Formula  Space group  Case  Method  Remark  Atomic volume [Å³/atom]  lab value
ordered NaTa$_{0.5}$Nb$_{0.5}$P$_{2}$  C2/m  -  PBE  -  19.2  -
CoNi$_{2}$Si$_{6}$  Immm  (001) biaxial strain, ε = +1.5%  GFN1-xTB (tight binding)  -  14.6  -
ordered Hg$_{0.5}$Cd$_{0.5}$Se$_{0.25}$S$_{0.25}$Te$_{0.5}$  Pmm2  (001) biaxial strain, ε = +1%  Stillinger-Weber (force field)  -  30.2  -
LaYAl$_{2}$O$_{6}$  P4/mmm  under an applied pressure of 5 GPa  PBEsol  -  10.1  -
B1 PbSe  -  -  SevenNet-l3i5 (machine-learned potential)  -  30.1  volume = 28.71 Å³/atom (diffraction)
ceria (CeO2)  Fm-3m  +3% uniaxial strain along [111]  r2SCAN  -  13.5  unstrained CeO2 (Fm-3m): volume = 13.20 Å³/atom (diffraction)
paraelectric hexagonal YGaO$_{3}$  -  -  r2SCAN  -  12.4  -
Nb2TiMoO8  Pmmm, No. 47  -  PET-OMat-S (machine-learned potential)  doubtful: it relaxed to a cell whose proportions differ from the given one's by over 8%  12.0  -
InN  F$\bar{4}$3m  -  LDA  -  15.3  InN (P63mc): volume = 15.39 Å³/atom (diffraction)
ordered Mg$_{0.5}$Cd$_{0.5}$Se  Pmn2$_{1}$  -  PET-OMat-S (machine-learned potential)  -  28.4  -
CsRbPtCl6  F-43m  -  PET-OMat-S (machine-learned potential)  -  31.4  -
NaVNbO$_{4}$  C2  -  PBE+U  -  13.0  -
layered perovskite K$_{2}$MgF$_{4}$  -  -  PBE  -  15.5  -
NiAs-type PtSb  -  (0001) biaxial strain, ε = -1%  r2SCAN  -  20.7  unstrained PtSb (P63/mmc): volume = 20.20 Å³/atom (diffraction)
Pd$_{5}$PtGeSi$_{2}$  Amm2  -  r2SCAN  -  14.7  -
NbZrTi2Si8  Amm2  -  r2SCAN  -  15.0  -
Co4Ti3Al  Im-3m  -  PBEsol  -  12.4  -
ordered Ge$_{0.75}$Sn$_{0.25}$  P2$_{1}$/m  (001) biaxial strain, ε = -0.8%  PET-OMAD-S (machine-learned potential)  -  25.4  -
ScVPSb  P6$_{3}$mc  under an applied pressure of 10 GPa  PBE  -  17.2  -
NiAs-type MnSe  P6$_{3}$/mmc  (0001) biaxial strain, ε = +2%  SevenNet-l3i5 (machine-learned potential)  -  19.6  unstrained MnSe (P63mc): volume = 24.70 Å³/atom (diffraction)
SiC  I-4m2  +2% biaxial strain in the (001) plane  GFN1-xTB (tight binding)  -  11.7  unstrained SiC (R3m): volume = 10.33 Å³/atom (diffraction)
ZnSnCSe  I212121  -1.5% uniaxial strain along [010]  PBEsol+U  -  18.7  -
HfWTi$_{2}$Si$_{4}$  Pm  (010) biaxial strain, ε = +2%  PBE  -  15.5  -
Pt3Pd2Ni3Si4  Pm  +1% uniaxial strain along [001]  PBE  -  13.6  -
KInClBr  P4mm  -  PBEsol  -  28.1  -
KBaTi$_{2}$O$_{6}$  P4/mmm  (001) biaxial strain, ε = +1.6%  LDA  -  12.3  -
cubic FeBiO$_{3}$  -  -  PBEsol  -  10.9  FeBiO3 (R3c): volume = 12.46 Å³/atom (298 K, diffraction)
Rb3Ta2NbO9  P-3m1  -  PBE  -  13.5  -
CuPbF$_{6}$  P$\bar{1}$  -  PBEsol  -  14.7  -
PbSnO2  R3m  +3% biaxial strain in the (0001) plane  r2SCAN  -  18.7  -
AlB2-type YB$_{2}$  -  +1.5% uniaxial strain parallel to [1$\bar{1}$00]  LDA  -  11.7  unstrained YB2 (P6/mmm): volume = 11.98 Å³/atom (diffraction)
3R-AgInO$_{2}$  -  (0001) biaxial strain, ε = -0.5%  PBEsol  -  14.5  unstrained AgInO2 (R-3m): volume = 14.63 Å³/atom (diffraction)